Computed values

beryllium zinc selenide Be₄ZnSe₅ (space group I4̄m2)
functional: GGA-PBEsol
volume per atom: 18.0 Å^3/atom

Sr2CdO2I2 (space group C2/m)
functional: GGA-PBEsol
volume per atom: 25.2 Å^3/atom

CaCuOS (space group P63mc)
functional: TM
E_f: -1.48 eV/atom

Ir₅Ag intermetallic (space group P4/mmm)
functional: HSE
calculated bandgap: 0.00 eV

PtCo₂PdNi₄ intermetallic (space group Pmmm)
functional: LDA
magnetization M: 0.84 μ_B/atom

Ni3Al (space group Cmmm)
functional: HSE03
bulk elastic modulus: 190 GPa
experiment: Ni3Al (Pm-3m): bulk modulus 171 GPa

ZnPb₄S₃Se₂ (space group I4/mmm)
functional: HSE
E_f: -0.55 eV/atom

ordered AlP₀.₂Sb₀.₈ (space group R3m), (0001) plane strained biaxially by +1.5%
functional: LDA
remark: doubtful: the gap is so narrow that the bands may be inverted
harmonic mean of the directional hole effective masses: 0.184 mₑ

InSH (space group P6̄m2)
functional: PET-OMAD-S (machine-learned potential)
elastic constant C11: 91.59 GPa
elastic constant C12: 117.4 GPa
elastic constant C13: 61.51 GPa
elastic constant C33: 163.0 GPa
elastic constant C44: -3.62 GPa

tungsten tin selenide W₂Sn₃Se₁₀ (space group C2/m)
functional: PET-MAD-S 1.6 (machine-learned potential)
remark: doubtful: it includes the strain energy of another functional's geometry
E_f: -0.35 eV/atom

CrFeRhGe (space group F-43m)
functional: r²SCAN
electronic DOS in a window of about ±0.2 eV centered on the Fermi energy: 0.698 states/eV per atom
Fermi-surface average of vF: 1.935 10⁵ m/s
spin polarization near the Fermi level: 82.70 %
maximum atom-resolved spin moment: 2.296 Bohr magnetons

Fe₅Hg intermetallic (space group Cmmm)
functional: mBEEF
electronic DOS in a window of about ±0.2 eV centered on the Fermi energy: 0.620 states/eV per atom
spin polarization near the Fermi level: -47.11 %
maximum atom-resolved spin moment: 2.824 Bohr magnetons

Cu3ClI2 (space group Imm2)
functional: PBEsol+D3(BJ)
lowest zone-centre optic mode frequency (negative when imaginary): 36.33 cm-1

K2NiF4-type Ba₂SnO₄, +2% axial strain in the [110] direction
functional: GGA-PBEsol
volume per atom: 16.4 Å^3/atom
experiment: unstrained Ba2SnO4 (I4/mmm): volume 16.17 Å³/atom (diffraction)

Ba4Sn (space group I4/m)
functional: PET-OMAD-S (machine-learned potential)
remark: doubtful: it relaxed to a cell whose proportions differ from the given one's by over 8%; without LO-TO splitting
maximum zone-center phonon frequency (no LO-TO splitting): 100 cm-1

Y2TiPd6 (space group P6/mmm)
functional: GGA-PBEsol
volume per atom: 17.6 Å^3/atom

15R-ZnS (space group R3m), +1.5% shear strain between [1-100] and [11-20]
functional: GGA-PBEsol
calculated bandgap: 2.11 eV
experiment: unstrained ZnS (zincblende, F-43m): band gap 3.68 eV (300 K)

Na₂TeF₆ (space group P3̄1m), P3̄1m ordering, 33% unlike pairs
functional: MS2
electron band mass: 3.01 mₑ

titanium tantalum molybdenum oxide TiTa₂MoO₆ (space group R3)
functional: LDA
electronic DOS in a window of about ±0.2 eV centered on the Fermi energy: 0.739 states/eV per atom
maximum atom-resolved spin moment: 0.000 Bohr magnetons

BaAg2Pd (space group Cmcm), +1.6% biaxial strain in the (100) plane
functional: PET-MAD-S 1.6 (machine-learned potential)
strain energy per atom: 2.187 meV/atom
avg. in-plane stress (+ = tension): 0.903 GPa

strontium tin oxide Sr₂SnO₄ (space group P4₂/ncm), -0.5% axial strain in the [001] direction
functional: PET-OMAD-S+D3(BJ) (machine-learned potential)
strain energy per atom: 0.184 meV/atom
σ (uniaxial, tension positive): -0.794 GPa

Cs₂CuAuCl₂Br₄ (space group I4/mmm)
functional: LDA
calculated lowest direct band-gap energy E_dir: 0.871 eV

Fe₃CoPt₂Ni₂ intermetallic (space group Pmmm), -0.75% axial strain in the [100] direction
functional: MACE-MPA-0 (machine-learned potential)
strain energy per atom: 0.354 meV/atom
σ (uniaxial, tension positive): -1.183 GPa

ordered RbCuS₀.₅Te₀.₅ (space group Amm2)
functional: PET-MAD-S 1.6 (machine-learned potential)
shear modulus (VRH average): 7.11 GPa
Hill-averaged Young's modulus: 18.61 GPa
Poisson's ratio (Voigt–Reuss–Hill average): 0.310
longitudinal wave speed cL in a polycrystal: 2.638 km/s
S-wave velocity of the polycrystalline material: 1.385 km/s
Debye temperature (elastic): 142.1 K